Computed values

[PBEsol] HgMg2S2Se in P3m1: volume per atom = 25 Å³/atom
[PBE] TaCo₃Li₂O₈ in R3̄m: directionally averaged hole effective mass (harmonic mean) = 2.597 mₑ
[PBEsol] cubic potassium cadmium fluoride, at 12 GPa: volume per atom = 15 Å³/atom [lab value: KCdF3 (Pnma) at ambient pressure: volume 16.13 Å³/atom (diffraction)]
[PBE] CuAl₂ in P3̄m1, +2.4% biaxial strain in the (0001) plane, other dimensions held: average distance from each atom to its closest neighbor = 2.597 Å, minimum first-shell distance around Cu = 2.597 Å, longest center-to-vertex distance in the Cu coordination polyhedron = 2.928 Å
[rVV10] Si₂CGe in P6̄m2, at 3 GPa: volume per atom = 19 Å³/atom
[PBEsol] Al₈BC₅ in R3̄m: a = 3.366 Å, c-axis lattice parameter = 50.57 Å, crystal density = 2.879 g/cc, average distance from each atom to its closest neighbor = 1.985 Å
[r2SCAN] ZrSi2 in Cmcm: enthalpy of formation = -0.7 eV atom⁻¹ [lab value: formation enthalpy -162 kJ/mol]
[MACE-MPA-0 (machine-learned potential)] TaTiN in P4/nmm: volume per atom = 13 Å³/atom
[PBE] In₃P₂As in I4̄m2: volume per atom = 27 Å³/atom
[LDA] NbSeTe in P-6m2, P-6m2 order with 35% unlike pairs (remark: doubtful: it includes the strain energy of another functional's geometry): enthalpy of formation = -0.6 eV atom⁻¹
[PBE] zinc-blende BP in F-43m: isotropic shear modulus μ (Hill approximation) = 161.7 GPa, Young's modulus (Voigt–Reuss–Hill average) = 364.3 GPa, elastic stiffness c11 = 339.6 GPa, elastic stiffness c12 = 73.89 GPa, elastic stiffness c44 = 184.4 GPa [lab value: shear modulus 136 GPa, Young's modulus 324 GPa, C11 315 GPa (zincblende), C12 100 GPa (zincblende, 298 K, Brillouin scattering), C44 160 GPa (293 K)]
[PBE] Cu₃Fe in P4/mmm, +2.4% biaxial strain in the (001) plane: density of electronic states g(E) within roughly 0.4 eV on either side of the Fermi level = 1.059 states/eV per atom, maximum site-projected spin moment = 2.715 Bohr magnetons